{"formula": "orthorhombic CaCu2O3", "sg": "No. 59", "xc": "r2SCAN+rVV10", "formation energy [eV/atom]": -1.60}
{"formula": "monoclinic Cs2Zn3SnP4", "sg": "No. 8", "xc": "r2SCAN+rVV10", "interband spacing to the next-higher band at the electron band edge [eV]": 1.00, "minimum VB1–VB2 splitting over states near the VBM [eV]": 0.03, "minimum eigenvalue of the hole effective-mass tensor [m0]": 0.20, "effective hole mass mh* along the direction of largest mass [m0]": 4.26, "energy separation between the VBM and the opposite-spin valence band edge [eV]": 0.00, "energy separation between the highest and second-highest valence bands at the VBM k-point [eV]": 0.10}
{"formula": "tetragonal CaV4O9", "sg": "No. 85", "xc": "DFT (r2SCAN)", "volume increase of the Li-filled structure relative to the unfilled host [%]": 12.6, "average lithium insertion voltage [V]": 1.26, "average binding energy per Li atom in the voids [eV]": 1.26, "lithium atoms accommodated per host formula unit": 4, "decomposition energy after filling with lithium (negative if stable) [meV atom⁻¹]": 209}
{"formula": "Ta18AlGe11", "sg": "C2", "xc": "DFT (r2SCAN)", "bulk modulus K [GPa]": 205}
{"formula": "tetragonal CuIn2PS2", "sg": "No. 119", "xc": "r2SCAN+rVV10", "formation energy [eV/atom]": -0.52}
{"formula": "sulvanite-type Cu3NbTe4", "case": "(100) surface plane", "xc": "the study of adsorption in HSE06+D4 (starting from r2SCAN+rVV10's structures)", "O adsorption energy (HSE06+D4) [eV]": 1.43, "S adsorption energy (HSE06+D4) [eV]": 0.36, "ΔE_O* − ΔE_S* at the HSE06-D4 level [eV]": 1.064}
{"formula": "MoRu2", "sg": "Cmcm", "case": "(001) surface, slab: large", "xc": "RPBE", "RPBE adsorption energy of CO [eV]": -1.64}
{"formula": "monoclinic CaMg15Te8S8", "sg": "No. 5", "case": "(201) surface plane", "xc": "DFT (r2SCAN)", "surface energy σ [J m⁻²]": 0.48}
{"formula": "trigonal Sr4Cr3O9", "sg": "No. 143", "xc": "DFT (r2SCAN)", "cell volume per atom [Å³/atom]": 13.0, "observed": "volume = 13.14 Å³/atom (diffraction)"}
{"formula": "Li2O", "sg": "Fm-3m", "xc": "r2SCAN+rVV10", "density [g/cc]": 2.09, "formation energy with respect to competing phases [meV atom⁻¹]": -735, "atomization energy per atom [eV/atom]": 4.04, "observed": "density = 2 g/cm³ (293 K), cohesive energy = 279.7 kcal/mol (experimental atomization energy per formula unit)"}
{"formula": "triclinic Co8AuGe8Te7", "sg": "No. 1", "case": "(001) surface plane", "xc": "DFT (r2SCAN)", "surface energy σ [J m⁻²]": 0.63}
{"formula": "tetragonal MgIn2Te4 (magnesium indium telluride)", "sg": "No. 82", "xc": "HSE06+D3", "cell volume per atom [Å³/atom]": 33.3}
{"formula": "tetragonal SrNi2Si2N", "sg": "No. 139", "case": "(001) surface plane, spin polarisation off", "xc": "DFT (r2SCAN)", "surface energy σ [J m⁻²]": 1.50}
{"formula": "orthorhombic Zr3CuN", "sg": "No. 63", "case": "neutral V(N), nitrogen chemical potential at its upper limit", "xc": "DFT (r2SCAN)", "formation energy E_f [eV]": 4.74}
{"formula": "hexagonal Cs2Te2", "sg": "No. 194", "xc": "r2SCAN+rVV10", "cell volume per atom [Å³/atom]": 50.0}
{"formula": "monoclinic SnIrS", "sg": "No. 14", "case": "(001) surface plane", "xc": "DFT (r2SCAN)", "E_vac − EF [eV]": 4.75}
{"formula": "2H-CuScO2", "sg": "P63/mmc", "xc": "DFT (r2SCAN)", "net spin moment [μB/atom]": 0.00}
{"formula": "monoclinic Mg(ClO3)2·2H2O", "sg": "No. 14", "xc": "r2SCAN+rVV10", "net spin moment [μB/atom]": 0.00}
{"formula": "monoclinic GeIr2O6", "sg": "No. 12", "xc": "hybrid DFT (HSE06)", "calculated bandgap energy [eV]": 1.56}
{"formula": "orthorhombic PbZrO3 (lead zirconium oxide)", "sg": "No. 38", "xc": "hybrid DFT (HSE06)", "calculated direct band gap [eV]": 3.99, "calculated band-gap energy (incl. SOC) [eV]": 3.42}
{"formula": "CuCd2GaSe4", "sg": "Pmn21", "xc": "DFT (r2SCAN)", "density [g/cc]": 5.56, "formation energy with respect to competing phases [meV atom⁻¹]": 18, "atomization energy per atom [eV/atom]": 3.02}
{"formula": "orthorhombic SnO (stannous oxide)", "sg": "No. 31", "xc": "r2SCAN+rVV10", "net spin moment [μB/atom]": 0.00}
{"formula": "monoclinic Sr3WO6 (tristrontium tungstate)", "sg": "No. 14", "case": "gap: HSE06, wavelength: 589, thickness: 500", "xc": "r2SCAN with independent particles and HSE06's gap, where absorption reaches 1 per μm", "remark": "by direct transitions alone, 0.37 eV above the indirect gap", "photon energy at α = 1 × 10⁴ cm⁻¹ [eV]": 4.92}
{"formula": "monoclinic KLaSiSe4", "sg": "No. 4", "xc": "r2SCAN+rVV10", "formation energy [eV/atom]": -1.50}
{"formula": "tetragonal BaTe3 (barium tritelluride)", "sg": "No. 113", "case": "(110) surface plane", "xc": "HSE06, as a correction to r2SCAN+rVV10", "ionisation energy calculated with HSE06 [eV]": 3.62, "electron affinity χ calculated with HSE06 [eV]": 2.12}
{"formula": "Co8Rh15ZrS32", "sg": "Cm", "xc": "hybrid DFT (HSE06)", "calculated bandgap energy [eV]": 0.00}
{"formula": "trigonal BaBi2O6", "sg": "No. 162", "case": "La(i)", "xc": "the study of a defect (r2SCAN, against HSE06's band edges)", "E_f(defect) at EF = (EV + EC)/2 for the most favorable chemical potentials [eV]": 0.76, "formation energy of the interstitial with the Fermi level at midgap, referenced to the pure element [eV]": -8.65}
{"formula": "monoclinic MgCrO4 (magnesium chromate(VI))", "sg": "No. 12", "xc": "r2SCAN, of the electrons alone, at long wavelengths", "birefringence Δn": 0.053, "refractive index": 1.838}
{"formula": "rhombohedral Tl4Bi", "sg": "No. 166", "xc": "DFT (r2SCAN)", "formation energy [eV/atom]": 0.02}
{"formula": "Ba7Cu24CoO32", "sg": "Fmm2", "xc": "r2SCAN+U", "formation energy [eV/atom]": -1.26}
{"formula": "cubic SrCd15O16", "sg": "No. 229", "xc": "hybrid DFT (HSE06)", "calculated bandgap energy [eV]": 1.07}
{"formula": "tetragonal NaTl3Se4", "sg": "No. 124", "xc": "r2SCAN+rVV10", "shear elastic modulus [GPa]": 14, "E [GPa]": 36}